[DFT (r2SCAN)] ClGaS in P2₁3, No. 198: total magnetic moment per atom = 0.00 μ_B/atom
[r2SCAN+rVV10] ordered Mg₀.₂₅Cd₀.₂₅Zn₀.₅Te in Cm, No. 8: total magnetic moment per atom = 0.00 μ_B/atom
[DFT (r2SCAN)] Ni₇Pt in Fm3̄m, No. 225: total magnetic moment per atom = 0.70 μ_B/atom
[DFT (r2SCAN)] BC₄N₄Rb in I4₁/a, No. 88: total magnetic moment per atom = 0.00 μ_B/atom
[r2SCAN+rVV10] F₆PbSi in C2/c, No. 15: total magnetic moment per atom = 0.00 μ_B/atom
[DFT (r2SCAN)] InSc₄Se₆ in Cmcm, No. 63: total magnetic moment per atom = 0.00 μ_B/atom
[DFT (r2SCAN)] Cu3GaS4 in P-43m: total magnetic moment per atom = 0.00 μ_B/atom
[hybrid DFT (HSE06)] ordered Ga₀.₁₂₅Al₀.₈₇₅N in Cm, No. 8: total magnetic moment per atom = 0.00 μ_B/atom
[r2SCAN+rVV10] AsBSe₃ in C2/m, No. 12: total magnetic moment per atom = 0.00 μ_B/atom
[DFT (r2SCAN)] CaCsPRb₃ in P4/nmm, No. 129 (remark: the magnetic order is undecided): total magnetic moment per atom = 0.05 μ_B/atom
[DFT (r2SCAN)] L12 Fe3Pt in Pm-3m: total magnetic moment per atom = 2.34 μ_B/atom [expt.: saturation moment per atom = 2.15 μB]
[DFT (r2SCAN)] HfIrPtSb₂Sc in R3m, No. 160: total magnetic moment per atom = 0.00 μ_B/atom
[r2SCAN+U] NaMo2O6 in P4/n (remark: the magnetic order is undecided): total magnetic moment per atom = 0.00 μ_B/atom
[r2SCAN+rVV10] BaCdTe₂ in Pnma, No. 62: total magnetic moment per atom = 0.00 μ_B/atom
[DFT (r2SCAN)] Ga₃La₂O₉Y in P3c1, No. 158: total magnetic moment per atom = 0.00 μ_B/atom
[r2SCAN+rVV10] PtTe₃ in Ia3̄d, No. 230: total magnetic moment per atom = 0.00 μ_B/atom